Computed values

C40 VSi2 [P6222] was studied in DFT-PBEsol, where its a-axis lattice constant equals 4.5224 Å and its c equals 6.3222 Å. In the lab, it shows a = 4.573, c = 6.374 Å (diffraction).
Within DD-PBE0 on HSE06 geometries, iron on the zinc site in wurtzite zinc oxide (charge +1, spin 5/2, about C3v symmetry, nucleus: O with 1 Fe at 1.90 Å and 3 Zn at 2.03 Å, 1.9 Å from the atom with the most spin, mean of 4 alike) is found to have an a_iso(¹⁷O) of -11.5 MHz, an anisotropic ¹⁷O hyperfine coupling constant b (A∥ = a + 2b) of -2.10 MHz, an electric quadrupole interaction constant eQV_zz/h of O-17 of -0.26 MHz and an integrated spin magnetization in the atom's Voronoi volume of 0.177 electrons.
gaseous Al(SiClF2)(CH3)2 was studied in ωB97X-D3(BJ), where its electric dipole moment equals 3.55 D.
A substitutional nitrogen impurity paired with a substitutional antimony impurity in diamond cubic silicon (charge 0, C3v symmetry, atom: the defect's N, with 3 Si as neighbours) was studied in DFT-r2SCAN, where its Einstein frequency along the stiffest axis (all other atoms fixed) equals 615 1/cm, its ν̃_E (intermediate-stiffness axis, all other atoms fixed) equals 606 1/cm and its single-atom vibrational frequency in the softest direction with all other atoms frozen equals 329 1/cm.
Within optB88-vdW//r2SCAN+rVV10, the reaction MoCl5 → MoCl5* (between the inhibitors) at a full inhibitor layer of 1-octanethiol (bound by OctSH → C8H17S* + ½ H2; 5.9 per nm²), less one molecule per cell, on clean molybdenum (110) surface (1.54 nm² of surface per supercell) (remark: not checked against measurements; the adsorbed precursor is ionized, so this holds only at about one per cell; the inhibitors move aside, over an unknown barrier; the reference layer relaxed to a lower form; the top may be a constrained point on the way into the layer) is found to have a barrier height measured from the adsorbed state of 1.12 eV.
Platinum diffusion via vacancies in titanium nitride [Fm-3m] (substitutional on the N site, paired with a N vacancy, chemical potentials limited by the elemental phases or spontaneous vacancy formation, competing compounds neglected) was studied in optB86b-vdW on r2SCAN geometries (remark: the same calculation in r2SCAN missed its lab check; diffusion in real samples may be far faster), where its activation energy for diffusion including vacancy formation in the titanium-rich limit equals 3.37 eV and its activation energy for diffusion including vacancy formation in the nitrogen-rich limit equals 5.89 eV.
Within r2SCAN + Landauer transport, the Σ31 (7-32)[11-2] symmetric tilt grain boundary in bcc W (remark: this method missed its lab check; may not be converged) is found to have a specific resistance of 1.49 fΩ m², a mean electron reflection probability of 56.0 % and an areal Landauer conductance of 0.3754 ×10¹⁵ S/m².
Within PW6B95-D3(BJ)//ωB97X-D3(BJ), the gas-phase reaction Al(CH3)3 + Si(OOH)(OSiH3)3 → Al(OOSi(OSiH3)3)(CH3)2 + CH4 (second reactant: a molecular model of a hydroperoxide; surface modeled: silica) (remark: not checked against measurements; the new group bends back onto the metal, which a surface may not allow) is found to have an enthalpy of reaction at 298 K of -201.5 kJ/mol.
Within DFT-HSE06, an O atom (bonded to 2 Al at 1.93 to 1.98 Å and 2 In at 2.14 to 2.17 Å; at the interface) in a stack of amorphous Al2O3 on bixbyite In2O3(001) (remark: one small model of the interface) is found to have a net charge on O from ground-state IAO population analysis of -0.83 e.
one Ca atom on a free-standing pristine PtS2 monolayer with the octahedral 1T structure (at the relaxed adatom position) was studied in r2SCAN+rVV10 (remark: this method missed its lab check), where its normal distance to the central plane of the 2D layer equals 2.49 Å.
An inhibitor layer of aniline (bound by aniline → aniline*) on amorphous HfO2 with 6.7 × 10¹⁴ F atoms/cm² (1.19 nm² of surface per supercell) was studied in HSE06-D3(BJ)//r2SCAN+rVV10 (remark: r2SCAN+rVV10 missed its lab check on layers' densities and losses; one patch of a glass that a learned potential made; the slab has a lower form), where its full-layer coverage, until sites run out or further molecules gain over 0.5 eV less than the first equals 3.3 molecules per nm².
Within LAK on r2SCAN geometries, a Ga atom (bonded to 4 O; 3.04 Å from the defect) at an O vacancy holding two H (charge 0; as two H on metals; the missing O was bonded to 2 In and 1 Ga; nearest metals Ga at 1.9 Å, In at 2.1 Å, In at 2.2 Å, Ga at 3.6 Å and In at 3.7 Å) in amorphous In-Ga mixed oxide with a molar In-to-Ga ratio of 1:1 (remark: such values missed their lab check; a learned potential made the glass; the sign means little, as η is near 1) is found to have a gallium-71 quadrupolar coupling C_Q of 17.8 MHz.
A surface Co atom (bonded to 9 Co, and to O and Mo of the adsorbate; 0.1 Å below the adsorbate-free surface's top heavy atom) beside the adsorbed product of the step MoO2Cl* → MoO2* + Cl* (earlier: MoO2Cl2 dissociates at its bond to Cl) on adsorbate-free Co(0001) (surface coverage 1.19 nm⁻²) was studied in RPBE ΔSCF on r2SCAN+rVV10 geometries (remark: its lab check passed, but had no case like this; the product may have lower forms; about the mean of a spin-split line), where its binding energy offset of the cobalt 2p3/2 photoemission peak from the substrate's own peak equals -0.08 eV.
Within harmonic transition-state theory on r2SCAN+rVV10//rev-vdW-DF2, CH2NH2* → CHNH2* + H* on the Si/Ti-terminated C54-TiSi2(131) surface (lattice parameters a < b < c) (remark: the same calculation in rev-vdW-DF2 missed its lab check on barriers) is found to have a log10 k_f(200 °C) in s⁻¹ of 4.7, a log10 k_f(300 °C) in s⁻¹ of 6.1, a log10 k_f(400 °C) in s⁻¹ of 7.1 and a lg(k_rev/s⁻¹) at 300 °C, site-normalised, unit coverages of 6.2.
Within DFT-r2SCAN, the Au(111)–Cu(111) junction of two fcc metals (stack given from the bottom upwards, 3:4 matched surface cells, coherency strain up to 0.1%, azimuthal misorientation 30° between successive crystals' close-packed rows) (remark: an idealized interface) is found to have a Bader charge per area on the lower Au (positive = electron loss) of -1.6 e/nm² and a top Cu net Bader charge per unit interface area of 1.6 e/nm².
Within TASK on r2SCAN+rVV10 geometries, a ferroelectric Pca2_1 Hf0.5Zr0.5O2(001) film sandwiched between Ti-terminated TiN(111) electrodes under short-circuit conditions (8 cation planes thick, ordered alloy, rock-salt TiN strained to fit the film, abrupt single-domain model, polarization counted from cubic fluorite, with 1 O removed for each outermost cation at its top interface, polarized toward the top interface) (remark: the same calculation in HSE06 missed its lab check; a band edge is near the Fermi level in r2SCAN+rVV10, so carriers may spill into the film) is found to have an electron injection barrier at the electrode from which the polarization points away of 1.03 eV, an electron Schottky barrier height with polarization pointing toward the interface of -0.01 eV, a hole SBH at the interface on the tail side of the polarization vector of 4.28 eV and a hole barrier height for polarization directed toward the interface of 5.32 eV.
the splitting of a free SiFI molecule into neutral SiI and F fragments was studied in PBE0-D3(BJ)//ωB97X-D3(BJ) (remark: not checked against measurements), where its bond dissociation energy (BDE) at 0 K equals 5.93 eV.
polar orthorhombic (Pca21) Hf0.5Zr0.5O2 with La on 12.5% of the cation sites and W on 6.25% of the cation sites (stress-free, one quasi-random Hf13Zr13La4W2O64 cell, single domain, axis 1 the long one and 3 along the polarization as counted from fluorite) was studied in r2SCAN+rVV10 (remark: not checked against measurements), where its piezoelectric coefficient d33 equals -4.9 pm/V, its piezoelectric coefficient d31 equals -6.6 pm/V, its piezoelectric coefficient d32 equals 0.9 pm/V, its piezoelectric coefficient d15 equals -3.9 pm/V, its piezoelectric coefficient d24 equals 7.9 pm/V and its piezoelectric strain coefficient d33,f of a laterally clamped film, along c equals -6.28 pm/V.
Within CCSD(T)//ωB97X-D3(BJ), the gas-phase ion-pair formation e⁻ + Al(iPr)2 → Al(iPr)⁺ + iPr⁻ + e⁻ (remark: not checked against measurements) is found to have a thermodynamic threshold energy at 0 K of 9.00 eV.
The reaction O-HfCl3* + Me2NNH2 → O-HfCl2(NHNMe2)* + HCl (co-reactant's ligand exchange; following O-H* + HfCl4 → O-HfCl3* + HCl; the grafted Hf is bonded to one O and one OH of the surface) on α-cristobalite SiO2(101) surface with a single-silanol density of 4.9 nm⁻² (slab model with a 1.63 nm² lateral cell) was studied in r2SCAN+rVV10 (remark: this method missed its lab check on barriers; a barrierless path may exist; a lower path may exist; the saddle may be that of another motion), where its ΔE‡ (from the adsorbed state) equals 1.05 eV, its apparent activation energy (TS relative to the separated reactants) equals -0.17 eV, its reverse barrier relative to an intermediate state equals 0.39 eV and its overall barrier height, largest energy difference between any state and a later, higher one, counting desorption equals 1.43 eV.
Within ωB97M-V/SMD//B3LYP-D4 with no outer waters, [Ba(C6H4O2)(H2O)8] in aqueous solution (distorted bicapped square antiprismatic, singlet, ligand bound by 2 phenolic O; ligand, in any protonation state: catecholate) is found to have a Ba IAO atomic charge of 1.83 e, an intrinsic atomic orbital charge on the catecholate ligand of -1.55 e, an IAO group charge averaged over the water ligands of -0.04 e and an intrinsic atomic orbital (IAO) charge of the most positive hydrogen of 0.422 e.
An O atom (bonded to 2 In and 1 Ga; to 3 In and 1 Ga without the defect; 3.84 Å from the defect) at an O vacancy (charge +2; the missing O was bonded to 1 In and 3 Zn; nearest metals Zn at 1.9 Å, Zn at 2.1 Å, In at 2.6 Å, Zn at 2.9 Å and Ga at 3.3 Å) in amorphous InGaZnO4 quenched at 270 K/ps was studied in DFT-r2SCAN (remark: not checked against measurements; a learned potential made the glass; includes a lasting rearrangement of the glass; without the cell's charged background, about 0.2 eV higher per unit of positive charge; with the core hole its sign may differ), where its initial-state ΔBE(O 1s) vs. the O mean in the defect-free film equals 0.04 eV and its initial-state ΔBE(O 1s) vs. the same atom without the defect equals -0.34 eV.
Within RPBE//rev-vdW-DF2, WOI3 [Pnnm] (remark: open d shells are described poorly without a U; only collinear orders in a small cell were searched) is found to have a total magnetic moment per formula unit of 0.00 μB and a site magnetic moment (max.) of 0.72 μB.
The reaction O-H* + Ru(EtCp)(dmpd) → O-Ru(EtCp)* + Hdmpd (first ligand exchange; dmpd = 2,4-dimethylpentadienyl) on hydroxylated alpha-Al2O3 (0001) surface with 15.3 bridging OH groups per square nanometre (slab model with a 1.37 nm² lateral cell) was studied in ωB97M-V//r2SCAN+rVV10 (remark: not checked against measurements), where its adsorption energy prior to reaction, negative for binding equals -1.15 eV, its energy of the separated products relative to the separated reactants equals 0.80 eV, its energy of reaction from isolated reactants to isolated products, at the best site identified equals 0.41 eV and its reaction energy ΔE, separated reactants → adsorbed products (before desorption) equals 1.17 eV.